TiMoNH [R3m]; PET-OMat-S (machine-learned potential); elastic tensor component C44: 120.2 GPa; ν (Hill average): 0.293; aggregate compressional wave velocity VP: 7.575 km s⁻¹; aggregate shear-wave velocity VS: 4.096 km s⁻¹; elastic Debye temperature θD: 646.1 K
BaCd2P2 [P-3m1], Sn replacing P, 1 of 12 replaced; DFT (r2SCAN); substitutional energy: 1.9 eV
BaTaS3 [P63/mmc], (10-10) surface, 17.7 Å film; DFT (PBEsol); mean density of states in a window of roughly ±0.2 eV centred on EF: 0.302 states/eV per atom
AlBN2 [R3m], neutral N vacancy (site 1 of 4), 32-atom cell; DFT (r2SCAN); net spin magnetization integrated over the cell: 0.998 μ_B; maximum spin magnetic moment on a single atom: 0.110 μ_B
MgZn4O5 [I-4m2], Cl replacing O (site 3 of 3), with 10% chlorine; DFT (PBE); cell parameter a: 3.359 Å; lattice constant c: 23.46 Å; average bond length at the dopant site (4 nearest neighbors): 2.446 Å; relative change in mean atomic volume: 7.229 %
WSeTe [P-3m1], sheet, 1 layer; DFT (PBE) (remark: doubtful: it includes the strain energy of another functional's geometry); E_form: -0.2 eV atom⁻¹
BaCl2 [Pnma], neutral Ba vacancy, periodic cell with 24 atoms; DFT (r2SCAN); calculated widest gap in the density of states around EF: 2.784 eV; calculated energy separation between the highest filled and lowest empty states: 2.608 eV
CoB [Pnma], Ni replacing Co, 1 of 16 replaced; DFT (r2SCAN) (remark: doubtful: it includes the strain energy of another functional's geometry); substitutional energy: 0.0 eV
Pt4GeSi3 [Pm]; optB88-vdW (remark: doubtful: it includes the strain energy of another functional's geometry); E_form: -0.5 eV atom⁻¹
NiAs2O6 [P-31m], neutral antisite Ni on the As sublattice, 27-atom cell, chemical potentials of the pure elements; DFT (PBE) (remark: doubtful); formation energy: 2.4 eV
HfTiGe2Si2(100) surface [C2], t_film = 4.4 Å; PET-OMat-S (machine-learned potential); specific surface energy: 1.2 J/m2
Ge2CO2 [I-4m2], neutral C vacancy, 25-atom cell, chemical potentials of the pure elements; DFT (LDA) (remark: doubtful: it includes the strain energy of another functional's geometry); formation energy: 1.3 eV
GdSb, slab cut parallel to the (001) plane, thickness ≈ 9 Å; DFT (PBEsol); maximum spin magnetic moment on a single atom: 7.124 μ_B
half-Heusler LuPtBi(110) surface, t_film = 4.7 Å; optB88-vdW; work function Φ: 3.8 eV
cubic SnO2(001) surface [Pa-3], t_film = 10.2 Å; RPBE (remark: doubtful: it includes the strain energy of another functional's geometry); specific surface energy: 1.2 J/m2
Sc4AlN5(010) surface [Immm], t_film = 4.4 Å; HSEsol; IP: 4.1 eV
Na3LiH4 [Pm-3m]; r2SCAN+D3(BJ)-ATM; E_form: -0.3 eV atom⁻¹
Al2Ge2O7 [C2/c], (001) surface, 4.6 Å film; DFT (PBEsol); IP: 6.6 eV
chalcopyrite MgSnAs2 [I-42d]; DFT (r2SCAN); cell parameter a: 6.088 Å; lattice constant c: 11.93 Å; crystal density: 4.402 g/cm³; nearest-neighbor distance averaged over all atoms: 2.618 Å; min. internuclear distance: 2.617 Å
Zn3Se2S [Imm2]; DFT (PBE); volume: 22 A^3/atom
AgAlTe2 [I-42d]; DFT (r2SCAN); electron effective mass: 0.14 m0
alpha-GeSe [Pnma], sheet, 2 layers; HSE06@PBE; EA: 3.3 eV [measured: GeSe (Pnma): electron affinity = 4.27 eV (ionisation energy less the band gap)]
Ge2Sb2Te5 [Cm]; DFT (PBEsol); volume: 30 A^3/atom
TaTiMo10 [I4/mmm]; TPSS (remark: doubtful: it includes the strain energy of another functional's geometry); E_form: -0.1 eV atom⁻¹